First-principles data

compound, space group, system, method, remark, volume [Å³/atom], experiment
WTiC2, "P4/mmm, No. 123", -, GGA-PBEsol, -, 10, -
NiIrPt2Ge4, "Pm, No. 6", at 1.5 GPa, GGA-PBE, -, 16, -
Ti2ZrHf3N6, "P-1, No. 2", +0.8% (001) biaxial strain, r²SCAN, -, 11, -
Pd2PtFe9, "P4/mmm, No. 123", -, GGA-PBEsol, -, 12, -
WNbS2Te2, "P-6m2, No. 187", -, rev-vdW-DF2, -, 22, -
SnGe, "P63mc, No. 186", -, LDA, -, 28, -
Cr2CGe MAX phase, "P63/mmc, No. 194", -, r²SCAN, -, 11, -
MgLaAlO4, I4mm, -, MACE-MPA-0 (machine-learned potential), -, 13, -
HfZrO4, "P-4m2, No. 115", -, GGA-PBEsol, -, 11, -
cubic TiBaO3, "Pm-3m, No. 221", uniaxially strained by -1.6% along [110], rigid-ion Morse (force field), -, 13, unstrained TiBaO3 (Pm-3m): volume 13.61 Å³/atom (diffraction)
B2 ZnY, -, -, GGA-PBEsol, -, 22, volume 22.90 Å³/atom (diffraction)
SnPbSc2O6, "P4/mmm, No. 123", -, r²SCAN, -, 14, -
Ge7Si, "P3m1, No. 156", -, LDA, -, 22, -
Ba4BiSb, I4mm, -0.8% biaxial strain in the (001) plane, PET-MAD-S 1.6 (machine-learned potential), -, 43, -
Mo3Nb3C4, "P4mm, No. 99", -, PET-OMAD-S (machine-learned potential), -, 12, -
Co3Ir2, "Immm, No. 71", -0.75% (001) biaxial strain, GGA-PBE, -, 12, -
SnGe3O8, "C2/m, No. 12", -, GGA-PBE, -, 10, -
Sn3HfF10, Pmmm, -, PET-OMAD-S (machine-learned potential), -, 13, -
SnGe2SiO8, "Imm2, No. 44", at 4 GPa, rigid-ion Morse (force field), -, 10, -
Ni3CoSi4, "Pm, No. 6", uniaxially strained by +3% along [010], CHGNet 0.3.0 (machine-learned potential), doubtful: it relaxed to a cell whose proportions differ from the given one's by over 8%, 12, -
Zn2CoO3, "Cmc21, No. 36", spin-unpolarized, GGA-PBE, -, 12, -
W3NbS7Se, "P3m1, No. 156", uniaxially strained by +0.8% along [11-20], r2SCAN+D3(BJ), -, 19, -
GaK2BO4, "F-43m, No. 216", -, GGA-PBEsol, -, 13, -
rock salt HfN, "Fm-3m, No. 225", -, LDA, -, 11, volume 11.53 Å³/atom (diffraction)
Sb2O3, "Fdd2, No. 43", -, GGA-PBEsol, -, 21, Sb2O3 (Fd-3m): volume 17.34 Å³/atom (diffraction)
Pb4Pt, "P4/nbm, No. 125", -1.5% (100) biaxial strain, EAM (force field), -, 29, unstrained Pb4Pt (P4/nbm): volume 26.55 Å³/atom (diffraction)
Ni2PI, "Cm, No. 8", +1.2% (001) biaxial strain, GGA-PBE, -, 19, -
TaK2SbO6, "Fm-3m, No. 225", -, GGA-PBE, -, 13, -
Al2Li3, "R-3m, No. 166", +1% (0001) biaxial strain, GGA-PBE, -, 17, -
Bi-I, -, -, GGA-PBE, -, 37, "volume 34.99 Å³/atom (4 K, diffraction)"
FeGeSi, "Cmmm, No. 65", -, PET-OMat-S (machine-learned potential), -, 13, -
ScB5P6, "Amm2, No. 38", -, GFN1-xTB (tight binding), -, 15, -